| compound | space group | case | experiment | theory | remark | result |
|---|---|---|---|---|---|---|
| Ga$_2$MgGeN$_4$ | No. 121 | - | - | the study of doping limits (r2SCAN+rVV10, against HSE06's band edges) | - | n-type doping limit below the conduction-band bottom 0.66 eV; p-type doping limit above the valence-band top 1.71 eV |
| CrAl$_{16}$Ga$_8$In$_7$O$_{48}$ | No. 5 | - | - | r²SCAN | - | bulk modulus 124 GPa |
| Ba4Au7SbF32 | P1 | - | - | r²SCAN | - | volume 16.8 Å³/atom |
| CeBr$_2$ | No. 194 | - | - | HSE06 | - | theoretical least direct gap 1.48 eV |
| V$_2$NbC$_2$ | No. 166 | - | - | r²SCAN | - | density 6.53 g/cm³; energy above competing phases 59 meV/atom; cohesive energy 6.76 eV/atom; states at Fermi level 0.49 per eV per atom |
| Hf$_2$Sc$_3$N$_4$ | No. 12 | - | - | r²SCAN | - | shear modulus 128 GPa; Young's modulus 314 GPa |
| InReZr$_2$ | No. 123 | - | - | r²SCAN | - | volume 20.0 Å³/atom |
| VSiO$_3$ | No. 15 | - | - | r²SCAN | - | elongation of the equilibrium shape 1.34; flatness of the equilibrium shape 1.06; share of the equilibrium shape on its main form of face 33 %; mean surface energy of the equilibrium shape 1.36 J/m²; formation energy of a 5 nm particle -2.587 eV per atom |
| ZrPd4Au4 | I4/mmm | (301) surface | - | r²SCAN | on (301), with the saddle 0.80 eV below the gas | barrier to splitting gaseous H2S in r2SCAN 0.00 eV |
| Ce2PI2 | P-3m1 | (0001) surface | - | r2SCAN+D4 | - | surface energy 0.03 J/m2 |
| Y3Au2 | P4/mbm | - | - | r²SCAN | - | formation energy -0.76 eV/atom |
| AgAc | No. 221 | - | - | r²SCAN | - | theoretical band gap 0.00 eV |
| TbDy2Pd | Pnma | - | - | PBEsol | - | formation energy -0.47 eV/atom |
| CaMg17Zn18Se18S18 | P3m1 | - | - | r2SCANh | - | volume 22.9 Å³/atom |
| HgPd (110) surface | No. 198 | - | - | r²SCAN | - | work function 4.48 eV |
| Fe$_2$Mn$_3$ | No. 166 | - | - | r²SCAN | - | formation energy 0.16 eV/atom |
| CdCu$_2$GeS$_4$ | No. 121 | - | - | derived from HSE06, and from the study of doping limits (r2SCAN+rVV10, against HSE06's band edges) | - | span between the two doping limits 0.89 eV |
| spinel Rh$_2$ZnO$_4$ | - | point defect $\mathrm{He_{i}}$ | - | r²SCAN | in a cell of 14 atoms | binding energy of one added He atom -1.11 eV; volume that one added He atom takes up 2.6 Å³ |
| AlPd$_4$ | No. 198 | - | - | r2SCAN+rVV10 | - | density 10.35 g/cm³; energy above competing phases 21 meV/atom; cohesive energy 4.82 eV/atom; states at Fermi level 0.41 per eV per atom |
| ZnBaOS | No. 63 | - | - | a fit to the RPA's screening (on r2SCAN's bands) | - | inverse range of the screening 1.32 Å⁻¹ |
| Mg$_6$Se$_5$S | No. 12 | - | - | r²SCAN | - | electronic permittivity by r2SCAN 5.61 |
| BiCsSiS$_4$ | No. 14 | - | - | HSE06 | - | theoretical band gap 3.27 eV |
| Pd$_{16}$B$_3$ (11$\bar{1}$) surface | No. 15 | - | - | r²SCAN | - | surface energy 1.71 J/m2 |
| BiTmBa$_2$O$_6$ | No. 148 | - | - | r²SCAN | - | density 8.00 g/cm³; energy above competing phases -99 meV/atom |
| BaGd2MgO5 | Immm | - | - | r²SCAN | - | formation energy -3.36 eV/atom |
| InLa$_4$Sb$_2$ | No. 122 | - | - | r2SCAN+rVV10 | - | density 6.59 g/cm³; energy above competing phases 21 meV/atom; cohesive energy 4.67 eV/atom; states at Fermi level 0.86 per eV per atom |
| Al$_6$Pt$_4$Sm | No. 187 | - | - | r²SCAN | - | volume 16.7 Å³/atom |
| SnSe$_2$ | No. 122 | - | SnSe2 (1T layered hexagonal (trigonal), P-3m1): band gap 1.21 eV (77.6 K, scanning tunneling spectroscopy) | HSE06 | - | theoretical band gap 2.00 eV |
| PdSi$_{15}$B$_8$P$_8$ (11$\bar{2}$) surface | No. 5 | - | - | r²SCAN | - | surface energy 1.45 J/m2 |
| V$_8$CrIn$_7$O$_{32}$ | No. 12 | - | - | r²SCAN | - | volume 13.3 Å³/atom |
| Ni$_5$Si | No. 65 | - | - | r²SCAN | - | volume 10.4 Å³/atom |
| Zr$_4$ScN$_6$ | No. 12 | - | - | r²SCAN | - | density 5.82 g/cm³; energy above competing phases 40 meV/atom; cohesive energy 6.92 eV/atom; states at Fermi level 0.18 per eV per atom |